Simulation summary

Calculations on rhombohedral InGaS₂ [R3m, #160] with HSE06@PBE yield a calculated energy gap of 1.65 eV.

Calculations on LaAlO3 [I4/mcm] with PBE0@PBE yield a calculated energy gap of 5.97 eV. When LaAlO3 (R-3c) is measured, the band gap is 5.6 eV (single crystal, optical measurement).

Calculations on rhombohedral NaInO₂ [R3̄m, #166] (at a pressure of 5 GPa) with HSE06@PBE yield a calculated energy gap of 3.54 eV. As measured, NaInO2 (R-3m) at ambient pressure has a band gap of 3.9 eV (powder).

Calculations on Pd3Ge [Pm-3m] with DFT-LDA yield a calculated energy gap of 0.00 eV.

Calculations on ScGaAl2N4 [Pm] (+3% biaxial strain in the (010) plane) with HSE06 hybrid DFT yield a calculated energy gap of 4.06 eV.

Calculations on rhombohedral GaAl₆N₇ [R3m, #160] (+1.5% isotropic strain within the (0001) plane) with r2SCAN+D3(BJ) yield a calculated energy gap of 3.50 eV.

Calculations on tetragonal Sr₂H₂ClBr [P4mm, #99] (sheared by +6.75% between the [110] and [001] axes) with GW (G₀W₀@PBE) yield a calculated energy gap of 5.88 eV.

Calculations on ilmenite-type ZnSnO₃ with r2SCAN meta-GGA yield a calculated energy gap of 2.11 eV. In experiments on it, the optical gap is 3.7 eV (at an unstated temperature, by optical absorption).

Calculations on rhombohedral Ba₂LaTaO₆ [R3̄, #148] (+4.5% isotropic strain within the (0001) plane) with HSE06@PBE yield a calculated energy gap of 4.81 eV.

Calculations on monoclinic TaNb₃S₈ [P2/m, #10] with vdW-DF-C09 yield a calculated energy gap of 0.00 eV.

With DFT-LDA, we obtain for tetragonal BaCaHfTiO₆ [I4̄, #82] (-4.5% isotropic strain within the (001) plane) a calculated energy gap of 3.11 eV.

Calculations on rhombohedral Bi [R-3m] (at 6 GPa) with PW91 yield a calculated energy gap of 0.00 eV. As measured, Bi (R-3m) at ambient pressure has a smallest direct gap of 0.01 eV (0 K, L-point gap of a semimetal, indirect band overlap).

Calculations on ZnTe [R3m] with HSE06 hybrid DFT yield a calculated energy gap of 2.39 eV. Experimentally, ZnTe (F-43m) has a band gap of 2.3 eV (300 K).

With rev-vdW-DF2, we obtain for trigonal W₂Mo₂SSe₇ [P3m1, #156] a calculated energy gap of 0.61 eV.

With GGA-PBEsol, we obtain for monoclinic H₂PbO₂ [Cm, #8] a calculated energy gap of 2.31 eV.

With HSE06 hybrid DFT, we obtain for tetragonal Pb₂ZrTiO₆ [P4/mmm, #123] a calculated energy gap of 2.85 eV.

Calculations on a sheet of Mo2SeS3 (+2.4% uniaxial strain along a shortest lattice vector) with GFN1-xTB (tight binding) yield a calculated energy gap of 1.11 eV.

Calculations on hP12-WB₂ (-2.4% isotropic strain within the (101̄0) plane) with GGA-PBE yield a calculated energy gap of 0.00 eV. Experiment gives unstrained WB2 (P63/mmc) a band gap of 0 eV (metallic, no gap).

Calculations on wurtzite InSb [P6₃mc, #186] (+0.8% isotropic strain within the (0001) plane) with PBEsol0 yield a calculated energy gap of 0.62 eV. In experiments on unstrained InSb (sphalerite, F-43m), the band gap is 0.17 eV (300 K, direct).

Calculations on MnCoPd [P3m1] with GGA-PBE yield a calculated energy gap of 0.00 eV.

With GW (G₀W₀@PBE), we obtain for orthorhombic HfZrO₄ [Cmmm, #65] (sheared by +2.25% between the [100] and [010] axes) a calculated energy gap of 5.18 eV.

With r2SCAN meta-GGA, we obtain for trigonal WVSeTe₃ [P3m1, #156] (+2.4% isotropic strain within the (0001) plane) a calculated energy gap of 0.00 eV.

With HSE03, we obtain for tetragonal YIn₂AlN₄ [I4/mmm, #139] (at a pressure of 8 GPa) a calculated energy gap of 1.20 eV.

Calculations on tetragonal In₃GaSe₄ [I422, #97] (at a pressure of 0.5 GPa) with GGA-PBEsol yield a calculated energy gap of 0.00 eV.